DFT results

| compound | space group | case | measured | theory | remark | result |
|---|---|---|---|---|---|---|
| scandium zirconium oxide (Sc₃ZrO) | No. 221 | neutral vacant Zr site (VZr), 40-site supercell | - | vdW-DF3-opt2 | - | density of states within about 0.4 eV of the Fermi level 1.202 states/eV per atom |
| Cd₂Rb₂SSe₂ | No. 12 | (110) surface plane, 4.1 Å thick film | - | r²SCAN | - | ionization potential 4.49 eV |
| Al₂SbBi | No. 122 | (110) surface plane, 8.8 Å thick film | - | HSE | - | mean distance to the nearest neighbour 2.681 Å; distance between the film's outermost nuclei 7.293 Å; shortest distance between two atoms 2.654 Å |
| MgPd₂Cu intermetallic | No. 225 | (110) surface plane, 6.4 Å thick film | - | DFT-LDA | doubtful: it includes the strain energy of another functional's geometry | surface energy 1.79 J/m² |
| NiCu₃ intermetallic | No. 139 | (100) surface plane, 8.9 Å thick film | - | WC | - | work function 4.71 eV |
| hafnium(IV) nitride (Hf₃N₄) | No. 166 | (101̄1) surface plane, 14.6 Å thick film | bulk Hf3N4 (I-43d): band gap = 1.8 eV (at an unstated temperature, by x-ray absorption and emission) | mTASK | - | calculated smallest direct gap 2.498 eV |
| AgCuIn₄ intermetallic | No. 66 | neutral interstitial Cu (Cuᵢ), vs. pure elements, 36 atoms/cell | - | HSE | doubtful: it includes the strain energy of another functional's geometry | defect formation energy 0.74 eV |
| L10 AuCu | P4/mmm | W substituting for Cu, 1 in 16 | - | HSE | - | density of states within about 0.4 eV of the Fermi level 0.291 states/eV per atom |
| rhodium gallium sulfide (Rh₅GaS₈) | No. 22 | neutral H in an interstitial position (Hᵢ), 28-site supercell | - | r²SCAN | - | density of states within about 0.4 eV of the Fermi level 0.398 states/eV per atom |
| NbTaBiAlO₈ | No. 3 | - | - | HSE | - | median energy of the optical transitions 8.157 eV |
| MgZrAl intermetallic | No. 189 | - | - | WC | doubtful: it includes the strain energy of another functional's geometry | energy of formation -0.21 eV per atom |
| yttrium niobium boride (YNb₂B₆) | - | thin (101̄0)-oriented layer, film thickness ca. 14 Å, Miller–Bravais indices {11-20} in the hexagonal parent, V substitution at the outermost Nb positions | - | HSE | - | density of states within about 0.2 eV of the Fermi level 0.189 states/eV per atom |